Calculated properties

compound  space group  system  functional  remark  result  observed
TiSi6C7  R3m  -  DFT (PBEsol)  without LO-TO splitting  top optical phonon 909 cm-1  -
CdHgZn2Se4  P-42m  on the lattice of CdHgZn2S4  DFT (PBEsol)  doubtful  mean electronic relative permittivity 8.693; long-wavelength refractive index (mean over directions) 2.948  -
Ni2In  Fd-3m  -  DFT-LDA  -  energy of formation -0.06 eV/atom  -
MgZn4S3Te2  Imm2  +1% uniaxial strain along [100]  DFT (PBEsol)  -  volume 23.3 Å³/atom  -
ZrIr2Ga  I4/mmm  -  DFT (PBEsol)  -  calculated band gap 0.00 eV  -
BaPdAlGa  R3m  -  HSE06 hybrid DFT  -  volume 25.6 Å³/atom  -
Ca2CdO3  Immm  -  DFT (PBEsol)  -  volume 13.3 Å³/atom  -
LaCuSe2  R-3m  -  DFT-LDA  -  volume 31.6 Å³/atom  LaCuSe2 (P21/c): volume 23.06 Å³/atom (diffraction)
CsAgSeF6  P312  -  PBEsol+D3(BJ)  doubtful  hole mass (harmonic mean over directions) 8.969 m_e  -
Cu2CdSiS2Te2  C2  +2% uniaxial strain along [001]  r2SCAN meta-GGA  -  energy relative to the unstrained cell 1.413 meV/atom; uniaxial stress, positive in tension 0.993 GPa  -
ZrTiN2  P-3m1  -  DFT (PBEsol)  -  volume 10.6 Å³/atom  -
Pd2CuSn  I4/mmm  -4.5% biaxial strain in the (010) plane, other dimensions held  DFT (PBEsol)  -  lowest optical phonon at the zone centre (negative if imaginary) 132.6 cm⁻¹  -
LuCuNO  P4/mmm  -  r2SCAN meta-GGA  -  energy of formation -1.42 eV/atom  -
ilmenite-type MgGeO3  R-3  -3% uniaxial strain along [0001]  r2SCAN+D3(BJ)  -  lowest optical phonon at the zone centre (negative if imaginary) 213.1 cm⁻¹; mean electronic relative permittivity 3.385; long-wavelength refractive index (mean over directions) 1.840; birefringence (extraordinary less ordinary index) -0.097  unstrained MgGeO3 (phase not stated): refractive index 1.759 (at 589 nm, greatest principal value)
ZnHgSe2  P3m1  -  DFT (PBEsol)  -  bulk modulus 56 GPa  -
TeO3  Pnna  -  r2SCAN meta-GGA  -  density 5.663 g/cm³; mean distance to the nearest neighbour 1.919 Å; lattice constant a 5.134 Å; lattice constant b 4.804 Å; lattice constant c 8.351 Å; shortest distance from Te to another atom 1.915 Å  TeO3 (R-3c): density 5.07 g/cm³
NiAs-type NbS  P63/mmc  -2% uniaxial strain along [1-100]  HSE06 hybrid DFT  without LO-TO splitting  top optical phonon 400 cm-1  -
Sn3ZnO4  Amm2  -  r2SCAN+D3(BJ)  -  calculated band gap 0.99 eV  -
CoAu2CuSn2  Immm  -  DFT (PBEsol)  not the ground state  lowest optical phonon at the zone centre (negative if imaginary) 53.60 cm⁻¹  -
Pb2SnS3  Immm  -  r2SCAN meta-GGA  -  volume 26.0 Å³/atom  -
Ag2HgSnSe2Te2  Fmm2  -  DFT-LDA  -  density of states within about 0.4 eV of the Fermi level 0.173 states/eV per atom  -
MgSc2SiO6  R-3  -  DFT (PBEsol)  without LO-TO splitting  top optical phonon 740 cm-1  -
ZnIn2GeN4  Pm  -  r2SCAN meta-GGA  -  density 6.479 g/cm³; mean distance to the nearest neighbour 1.959 Å; lattice constant a 5.483 Å; lattice constant b 3.333 Å; lattice constant c 5.943 Å; β of the conventional cell 90.22 °  -
GeBi2Te4  R3m  -  r2SCAN+rVV10  without LO-TO splitting  top optical phonon 178 cm-1  GeBi2Te4 (R-3m): highest zone-centre phonon 152 cm⁻¹ (single crystal, 300 K, Raman scattering)